First-principles data

Q: What does r²SCAN+U give for Na4Cu3FeO8 (R-3m) (remark: without scattering by spins)?
A: The κL along a at 300 K (BTE, r2SCAN+U) is 17.44 W/(m K), the b-axis lattice thermal conductivity κl at T = 300 K from Boltzmann transport theory at the r²SCAN+U level is 17.44 W/(m K), the r²SCAN+U Boltzmann transport lattice thermal conductivity κ_lat along [001] at 300 K is 9.58 W/(m K), the maximum directional κL at 300 K from the r2SCAN+U phonon Boltzmann transport equation is 17.44 W/(m K) and the average lattice thermal conductivity of the isotopically pure crystal at 300 K (BTE, r2SCAN+U) is 14.95 W/(m K).

Task: estimate the r²SCANh result for LuAgTe2 (P3m1) (remark: without LO-TO splitting).
Answer: highest-frequency Γ mode without LO–TO splitting 161 cm^-1

Task: estimate the r²SCAN+DMFT at 600 K with a fixed double counting, paramagnetic, from the conductivity under 0.5 eV result for FeGa (P4/mmm).
Answer: effective plasma frequency ωp from the DMFT optical spectral weight below 0.5 eV 3.83 eV

Task: estimate the hybrid DFT (HSE06) result for CdAlSbTe (Pca2_1).
Answer: net magnetization 0.00 μB per atom

Q: What does DFT (r2SCAN) give for molybdenum?
A: The cell volume per atom is 15.7 A^3/atom.
In experiments on it, the volume is 15.57 Å³/atom (diffraction).

Task: estimate the DFT (r2SCAN) result for hexagonal MnNiGe.
Answer: attenuation length at a wavelength of 30.4 nm from time-dependent DFT 25.3 nm, attenuation length at a wavelength of 58.4 nm from time-dependent DFT 11.3 nm, TDDFT reflectance at 30.4 nm 0.38 % and TDDFT reflectance at 58.4 nm 13.4 %

Q: What does DFT (r2SCAN) give for Sr2Ir2CuSi3 (Amm2)?
A: The cell volume per atom is 19.6 A^3/atom.

Task: estimate the GW (G₀W₀@r²SCAN) result for magnesium metasilicate (Pm-3m).
Answer: calculated bandgap 5.75 eV
Experiment gives MgSiO3 (enstatite, Pbca) a band gap of 8.8 eV (300 K, normal-incidence specular reflectance).

Task: estimate the r²SCAN+rVV10 result for SrAg2GeSe4 (I222).
Answer: ρ 5.72 g cm⁻³, energy above the convex hull of competing phases -7 meV atom⁻¹ and E_coh 3.68 eV/atom

Q: What does r²SCAN+U give for SrNiO2 (Cmcm)?
A: The formation energy from the elements is -2.03 eV/atom.

Q: What does Boltzmann equation in the hybrid HSE06 give for pseudocubic Si3P4 (P-43m)?
A: The fractional contribution of the wave-like channel to κph at T = 300 K (BTE, HSE06 force constants) is 0.47 %, the κL anisotropy (max/min) at 300 K from the HSE06 phonon BTE is 1.00, the lowest directional lattice thermal conductivity at 300 K from the Boltzmann transport equation with HSE06 is 38.56 W/(m K), the mean relative phonon linewidth at 300 K (BTE, HSE06) is 0.35 % and the average lattice thermal conductivity at 300 K (HSE06) is 38.56 W/(m K).

Task: estimate the DFT (r2SCAN) result for the Ti3TaCo8 (01-18) surface (R3m).
Answer: surface energy σ 2.63 J/m^2

Task: estimate the r²SCAN+rVV10 result for the AgHg2AlTe4 (001) surface (I-42m).
Answer: surface energy σ 0.24 J/m^2

Task: estimate the Boltzmann equation in r²SCAN+rVV10 result for Mg2CdZn2S5 (I-4m2).
Answer: coherence fraction κC/(κP + κC) at 300 K from r2SCAN BTE calculations 2.00 %, max/min LTC anisotropy at 300 K (DFT-r2SCAN + BTE) 1.72, lattice contribution to the thermal conductivity along the least conducting axis at 300 K, calculated by solving the BTE with the r²SCAN functional 6.20 W/(m K), average phonon linewidth-to-frequency ratio at 300 K from the Boltzmann transport equation with r2SCAN 1.40 % and average lattice thermal conductivity at 300 K from the Boltzmann transport equation with r2SCAN 9.18 W/(m K)

Task: estimate the strained cells' stresses (r²SCAN+rVV10) result for hawleyite (cadmium(II) sulfide) (temperature: 300, bands: hse06, carriers: holes, doping: 19).
Answer: P-wave modulus (AMSET input) 84 GPa

Q: What does an optimally tuned hybrid (PBE-based, with a spin-orbit correction) give for orthorhombic-I zirconium oxide?
A: The min. direct gap minus Eg (optimally tuned hybrid DFT) is 0.13 eV.

Task: estimate the the Boltzmann equation for a metal (r²SCAN, scaled by Ziman's formula, with PBEsol's spin-orbit correction) result for lutetium nickel borocarbide (I4/mmm).
Answer: electrical resistivity due to phonon scattering at 77 K in the Ziman approximation, using r2SCAN with any correction for spin-orbit interaction 5.70 micro-ohm cm

Task: estimate the DFT (r2SCAN) result for BaMn2Bi2 (P-3m1).
Answer: modulus of rigidity 22 GPa and Young's modulus 55 GPa

Task: estimate the Boltzmann equation in r²SCAN result for Sr6SnO8 (Fm-3m).
Answer: proportion of the phonon thermal conductivity due to interband tunnelling at 300 K in r2SCAN 6.29 %, max/min LTC anisotropy at 300 K (DFT-r2SCAN + BTE) 1.00, lattice contribution to the thermal conductivity along the least conducting axis at 300 K, calculated by solving the BTE with the r²SCAN functional 5.39 W/(m K), mean phonon Γ/ω (r2SCAN, 300 K) 2.6 % and average lattice thermal conductivity at 300 K from the Boltzmann transport equation with r2SCAN 5.39 W/(m K)

Task: estimate the DFT (r2SCAN) result for Ca2CoTaO6 (P2_1/m).
Answer: bulk modulus B 171 GPa

Q: What does r²SCAN+rVV10 give for Mg2Zn3Sn2 (R3m)?
A: The net magnetization is 0.00 μB per atom.

Task: estimate the r²SCAN+rVV10 result for Pd3Ag5 (Cmmm).
Answer: calculated bandgap 0.00 eV

Task: estimate the HSE06, on the structure from r²SCAN+rVV10, of the electrons alone, at long wavelengths result for Bi2Se2S (Pnma).
Answer: HSE06 birefringence 0.524 and index of refraction calculated with HSE06 3.678

Q: What does anisotropic Eliashberg theory in r²SCAN give for NiPdSn2 (Pmc2_1)?
A: The anisotropic Eliashberg Tc (r2SCAN) is 0.0 K.

Q: What does DFT (r2SCAN) give for the Co2MnAl (210) surface (Fm-3m)?
A: The surface energy σ is 2.41 J/m^2.

Q: What does r²SCAN+rVV10 give for NaGeTaO5 (C2/c)?
A: The largest longitudinal-mode acousto-optic figure of merit is 2.82 10⁻¹⁵ s³/kg, the highest value of the Brillouin figure n⁷p²/(ρv) is 101.4 10⁻⁹ m² s/kg, the pressure dependence of the mean index of refraction d⟨n⟩/dP is 2.87 10⁻³ per GPa and the highest photoelastic stress coefficient is 11.15 per TPa.

Task: estimate the hybrid DFT (HSE06) result for chalcopyrite cadmium tin phosphide (I-42d).
Answer: calculated Eg^dir 1.17 eV, ρ 4.77 g cm⁻³ and energy above the convex hull of competing phases -17 meV atom⁻¹
Measurements on it find a band gap of 1.17 eV (chalcopyrite) and a density of 4.853 g/cm³ (chalcopyrite, X-ray).

Task: estimate the hybrid DFT (HSE06) result for Ag2FeSnSe4 (I-42m).
Answer: calculated bandgap 1.14 eV

Q: What does phonons alone in PBEsol, at 300 K give for Y3InN2 (P6_3/mmc)?
A: The electron mean free path at 300 K is 7.5 nm.

Q: What does DFT (r2SCAN) give for the (10-14) surface of YHfN2 (R-3m)?
A: The work function φ is 1.60 eV.

Q: What does r²SCAN, Reuss's bound at 300 K give for calcio-olivine (C2S)?
A: The bulk modulus (Reuss bound) at 300 K calculated with r²SCAN is 93.0 GPa.
When Ca2SiO4 (P21/c) is measured, the bulk modulus is 103 GPa (powder).

Task: estimate the DFT (r2SCAN) result for the Cs8NaAu6 (12-32) surface (R-3) (remark: perhaps lowered by a distortion).
Answer: surface energy σ 0.17 J/m^2